Ga2Al3BN6 (R3)
functional: PBEsol
cell volume per atom: 10 Å³/atom

Ta5W4Ru (P4/mmm)
functional: HSE06
DOS within ~0.2 eV of EF: 0.431 states/eV per atom

LaOs2Ge2 (I4/mmm)
functional: MACE-MPA-0 (machine-learned potential)
bulk modulus B: 119 GPa

CsLiZnTe2 (I-4m2)
functional: PBEsol
elastic modulus C13: 13.70 GPa
elastic modulus C33: 31.95 GPa
elastic modulus C44: 14.84 GPa
Hill-averaged Poisson ratio: 0.233
polycrystalline longitudinal sound velocity: 2.882 km s⁻¹
polycrystalline transverse sound velocity: 1.701 km s⁻¹

Ti4SnS6Se4 (P3m1), at 0.5 GPa
functional: r²SCAN-L
DOS within ~0.4 eV of EF: 0.270 states/eV per atom

Ta2Nb5 (C2/m)
functional: LAK
DOS within ~0.2 eV of EF: 1.302 states/eV per atom

LiScTiCoCu2Al3 (Pm)
functional: PBEsol
bulk modulus B: 105 GPa

C14H18Br2At2N2 (P-1)
functional: r²SCAN+D4
remark: doubtful
hole effective mass (harmonic mean over directions): 2.589 mₑ

TiCo7 (Fm-3m)
functional: SevenNet-0 (machine-learned potential)
frequency of the lowest Γ-point optical mode (negative values denote imaginary frequencies): 107.7 cm^-1

RuCu2Al3 (P-3m1)
functional: PET-OMat-S (machine-learned potential)
bulk modulus B: 144 GPa

Ba6NiMn (P-31c)
functional: PBEsol+SOC
remark: not the ground state
DOS within ~0.4 eV of EF: 1.291 states/eV per atom
max. atomic spin moment ms: 3.822 μ_B
max. abs. orbital moment on a single atom: 0.018 μ_B

Ti6PdSe2 (P-62m)
functional: r2SCAN
elastic modulus C33: 213.1 GPa
elastic modulus C44: 74.10 GPa
Hill-averaged Poisson ratio: 0.290
polycrystalline longitudinal sound velocity: 6.104 km s⁻¹
polycrystalline transverse sound velocity: 3.319 km s⁻¹
Debye temperature from elastic wave velocities: 435.5 K

Y2NiAl4Ge2 (I4/mmm)
functional: r2SCAN
remark: doubtful
DOS within ~0.2 eV of EF: 0.336 states/eV per atom

Nb5WV4 (P4/mmm)
functional: PET-OMat-S (machine-learned potential)
enthalpy of formation: 0.1 eV per atom

C4H6N2S2Pb (Pmmn)
functional: r²SCAN+D3(BJ)
remark: doubtful
average electron effective mass: 0.69 mₑ

Sr2OTe (P4/nmm)
functional: DD-r²SCANH
calculated direct band gap: 3.414 eV

Ca2ZrSnS6 (P21/c), -0.8% biaxial strain in the (001) plane
functional: HSE06@PBE
calculated direct band gap: 1.675 eV

HfNb2P (Cmcm), at 5 GPa
functional: r2SCAN
DOS within ~0.2 eV of EF: 0.402 states/eV per atom

Pb2Hg2ZnSe5 (I-4m2), on the lattice of Cd2Hg2ZnSe5
functional: r2SCAN
hole effective mass (harmonic mean over directions): 1.292 mₑ

LiLa2AuO2Se2 (P-4m2)
functional: PBEsol
bulk modulus B: 75 GPa

Sr2Pt6Sn (C2/m)
functional: PET-OMat-S (machine-learned potential)
enthalpy of formation: -0.6 eV per atom

UCoP2 (I4/mmm)
functional: PBEsol+SOC
net magnetization: 0.3 μB/atom

Hf2Zr2TiS10 (R3m)
functional: r2SCAN
density ρ: 5.348 g/cm^3
mean NN distance: 2.526 Å
unit-cell edge length a: 4.673 Å
lattice parameter c: 44.71 Å
mean first-shell distance at the S site: 2.814 Å

TaNiGa (P-62m)
functional: vdW-DF3-opt1
calculated bandgap: 0.0 eV

hexagonal lanthanum oxide (P-3m1), -2% biaxial strain in the (11-20) plane
functional: LDA
ΔE vs. the undeformed cell: 6.520 meV atom⁻¹
average in-plane stress (tensile positive): -3.412 GPa

hcp cobalt (P63/mmc)
functional: MEAM (force field)
elastic modulus C44: 68.78 GPa
Hill-averaged Poisson ratio: 0.311
polycrystalline longitudinal sound velocity: 5.895 km s⁻¹
polycrystalline transverse sound velocity: 3.087 km s⁻¹
Debye temperature from elastic wave velocities: 461.5 K
expt.: C44 75.5 GPa (hcp, single crystal, 298 K), Poisson's ratio 0.32 (single crystal, Voigt-Reuss average of measured single-crystal constants), longitudinal speed of sound 5.88 km/s (293 K), transverse speed of sound 3000 m/s, Debye temperature 385 K (hex)

Pb2Cd3SnSe6 (P3m1)
functional: LAK
cell volume per atom: 28 Å³/atom

SrBiSbB2O7 (R3)
functional: r2SCAN
hole effective mass (harmonic mean over directions): 1.588 mₑ

Nb3S5Se (P3m1), on the lattice of Re3S5Se
functional: LDA
DOS within ~0.2 eV of EF: 0.903 states/eV per atom

KGa6 (Pm-3m)
functional: PBEsol
enthalpy of formation: 0.1 eV per atom

ThCr2Si2-type BaPd2As2, at 3 GPa
functional: PBEsol
cell volume per atom: 20 Å³/atom

AgCuAuSn (Pmmm)
functional: PBEsol
DOS within ~0.2 eV of EF: 0.298 states/eV per atom